DFT results

α-TeVO4, under uniaxial strain of +1.5% in the [100] direction by DFT-PBE → lattice constant a 5.199 Å, lattice constant b 4.992 Å, lattice constant c 12.74 Å, density 5.090 g/cm³, mean distance to the nearest neighbour 1.864 Å, shortest distance from V to its first shell of neighbours 1.716 Å [experiment: TeVO4 (monoclinic beta, P21/c): a = 4.381, b = 13.509, c = 5.442 Å (300 K, synchrotron powder XRD, on the paper's own axes)]
Cd2 Cl1 I3 [R-3m, #166], biaxial ε∥ = -0.8%, (0001) plane by PBE+D3(BJ) → lattice constant a 8.224 Å, lattice constant c 20.41 Å, density 5.342 g/cm³, mean distance to the nearest neighbour 2.870 Å, shortest distance from I to its first shell of neighbours 2.961 Å, longest distance from I to its first shell of neighbours 2.970 Å
hafnium tungsten titanium silicide HfWTi2Si4 [Pm, #6], under uniaxial strain of +1.6% in the [100] direction by DFT-PBEsol → lattice constant a 5.078 Å, lattice constant b 3.685 Å, lattice constant c 6.427 Å, density 7.877 g/cm³, mean distance to the nearest neighbour 2.492 Å, shortest distance from Si to its first shell of neighbours 2.403 Å
Mo1 S1 Se3 Ti1 [P3m1, #156], biaxial ε∥ = -3%, (0001) plane by PBE+D3(BJ) → lattice constant a 3.219 Å, lattice constant c 25.14 Å, density 6.075 g/cm³, mean distance to the nearest neighbour 2.476 Å, shortest distance from Se to its first shell of neighbours 2.514 Å, longest distance from Se to its first shell of neighbours 2.539 Å
tantalum niobium phosphide TaNbP2 [Imm2, #44], biaxial ε∥ = -3%, (010) plane by DFT-PBEsol → lattice constant a 3.208 Å, lattice constant b 3.412 Å, lattice constant c 10.96 Å, density 9.300 g/cm³, mean distance to the nearest neighbour 2.485 Å, shortest distance from P to its first shell of neighbours 2.466 Å
gallium aluminum antimonide GaAlSb2 [P-4m2, #115], under uniaxial strain of +2% in the [110] direction by DFT-PBE → lattice constant a 4.433 Å, lattice constant c 6.173 Å, density 4.660 g/cm³, mean distance to the nearest neighbour 2.700 Å, shortest distance from Ga to its first shell of neighbours 2.701 Å, longest distance from Ga to its first shell of neighbours 2.701 Å
hafnium zirconium oxide HfZrO4 [R-3m, #166] by DFT-PBEsol → lattice constant a 3.566 Å, lattice constant c 17.47 Å, density 8.638 g/cm³, mean distance to the nearest neighbour 2.176 Å
Pb2MgSe2Te [P-3m1] by DFT-PBEsol → lattice constant a 4.235 Å, lattice constant c 10.54 Å, density 7.347 g/cm³, mean distance to the nearest neighbour 2.960 Å, shortest distance from Pb to its first shell of neighbours 3.063 Å, longest distance from Pb to its first shell of neighbours 3.167 Å
thiospinel Sc2MnS4 by DFT-PBE → lattice constant a 10.60 Å, density 3.044 g/cm³, mean distance to the nearest neighbour 2.458 Å, shortest distance from Sc to its first shell of neighbours 2.589 Å, longest distance from Sc to its first shell of neighbours 2.589 Å [experiment: a = 10.599 Å (1.6 K, neutron powder diffraction), density = 3.03 g/cm³ (spinel)]
niobium palladium phosphide Nb4Pd3P8 [P-4m2, #115], at a pressure of 6 GPa by DFT-PBE → lattice constant a 3.555 Å, lattice constant c 17.65 Å, density 6.988 g/cm³, mean distance to the nearest neighbour 2.488 Å, shortest distance from P to its first shell of neighbours 2.361 Å, longest distance from P to its first shell of neighbours 2.674 Å
niobium chromium cobalt boride Nb3CrCo2B [Fd-3m, #227] by DFT-PBE → lattice constant a 11.52 Å
Cd2Si2As3I3 [Cm] by rev-vdW-DF2 → lattice constant a 20.96 Å, lattice constant b 3.832 Å, lattice constant c 6.800 Å, density 5.482 g/cm³, mean distance to the nearest neighbour 2.683 Å, β of the conventional cell 100.5 °
B2 N6 Sc3 Y1 [Cm, #8], biaxial ε∥ = -3%, (100) plane by DFT-PBEsol → lattice constant a 12.37 Å, lattice constant b 3.526 Å, lattice constant c 7.791 Å, density 3.284 g/cm³, mean distance to the nearest neighbour 1.675 Å, shortest distance from B to its first shell of neighbours 1.322 Å
yttrium lutetium aluminum oxide YLuAl2O6 [P-3m1, #164], biaxial ε∥ = +0.8%, (0001) plane by DFT-PBE → lattice constant a 3.457 Å, lattice constant c 11.39 Å, density 5.829 g/cm³, mean distance to the nearest neighbour 1.941 Å, shortest distance from Lu to its first shell of neighbours 2.229 Å, longest distance from Lu to its first shell of neighbours 2.229 Å
Ge4 S1 Sn1 Te4 [R3m, #160] by rev-vdW-DF2 → lattice constant a 4.192 Å, lattice constant c 53.30 Å, density 5.846 g/cm³, mean distance to the nearest neighbour 2.833 Å
Ge1 Se1, sheet by DFT-PBEsol → lattice constant a 3.941 Å, lattice constant b 4.054 Å, mean distance to the nearest neighbour 2.506 Å, height between the outermost atoms 2.649 Å